Calculated properties

PBE predicts that Sn2Cr in Fddd (remark: not the ground state) has an average volume per atom of 19.9 A^3/atom. Measurements on it find a volume of 19.68 Å³/atom (diffraction).
WC predicts that Co2FeMn in P4mm (uniaxially strained by -0.5% along [100]) (remark: doubtful) has an average volume per atom of 10.4 A^3/atom.
PBE gives spinel Sn3N4 in Fd-3m (at 9 GPa) an average volume per atom of 13.0 A^3/atom.
r2SCAN predicts that RbCaF3 (rubidium calcium fluoride) in Pm-3m has an average volume per atom of 17.7 A^3/atom. In the lab, it shows a volume of 17.56 Å³/atom (diffraction).